At the PBEsol level, the (1 0 0) face of orthorhombic MoGe2 (6.3-Å-thick slab) shows a density of states within about 0.2 eV of the Fermi energy of 0.630 states/eV per atom.
According to PBE, VWSi4 (C2/m, No. 12) has a formation energy of -0.38 eV per atom.
At the PBEsol level, Mg3SeTe2 (Immm, No. 71) shows a cell parameter a of 4.062 angstrom, a lattice constant b of 5.765 angstrom, a c-axis length of 12.24 angstrom, a ρ_calc of 4.715 g/cc, a mean nearest-neighbour distance of 2.817 angstrom and a mean Se–neighbor distance (6 nearest neighbors) of 2.791 angstrom.
According to r2SCAN+rVV10, WMoSe4 (C2/m, No. 12) (remark: doubtful) has a CBM effective mass of 0.57 m_e.
At the PBEsol level, a germanium dopant on an aluminum site in InAlSb2 (R3m, No. 160) (biaxial ε∥ = +0.75% in (0001) ({111} in cubic indices), 1/7 substitution) shows a theoretical gap between the highest occupied and lowest unoccupied levels of 0.000 eV.
According to HSE06@PBE, a (10-10) film of GaAs (about 10 Å thick, with P for the outermost As) has a theoretical Eg of 1.81 eV.
At the PBE level, the (1 1 0) face of TaRu2Al (P4/mmm, No. 123) (4.4-Å-thick slab) shows a theoretical Eg of 0.00 eV.
According to PBE, AuPdSn2 (P-3m1, No. 164) has a cell parameter a of 4.229 angstrom and a c-axis length of 5.702 angstrom.
At the PBEsol level, Si2CGe (P-4m2, No. 115) shows a density of states within about 0.4 eV of the Fermi energy of 0.189 states/eV per atom.
According to PET-OMAD-S (machine-learned potential), Ca2AuN (Cmcm) has a V/N of 19.1 Å^3/atom. In experiments on Ca2AuN (Cmcm), the volume is 19.89 Å³/atom (diffraction).
According to PBEsol0, Be3CdO4 (Pm, No. 6) has a theoretical largest gap near EF of 4.025 eV and a theoretical gap between the highest occupied and lowest unoccupied levels of 4.025 eV.
At the PBEsol level, the (1 1 0) face of inverse Heusler Mn2RuSi (F-43m, No. 216) (4.0-Å-thick slab) shows a vacuum work function of 4.75 eV.
According to r2SCAN+D3(BJ), Bi substituting for S in a sheet of In6TeSe3S2 (1 in 6) (remark: doubtful) has a net spin magnetic moment per cell of 1 Bohr magnetons.
According to PBEsol, the (1 1 0) face of LaSO (Cmce, No. 64) (8.0-Å-thick slab) has a theoretical direct gap Eg,dir of 2.039 eV.
At the LDA level, the (0 0 1) face of bcc K (5.2-Å-thick slab) shows a surface energy γ of 0.28 J m⁻². When K (Im-3m) is measured, the mean surface energy is 0.12 J/m².
According to PET-MAD-S 1.6+D3(BJ) (machine-learned potential), the (1 0 0) face of YSc2InN4 (I-4m2, No. 119) (9.3-Å-thick slab) has a surface energy γ of 1.41 J m⁻².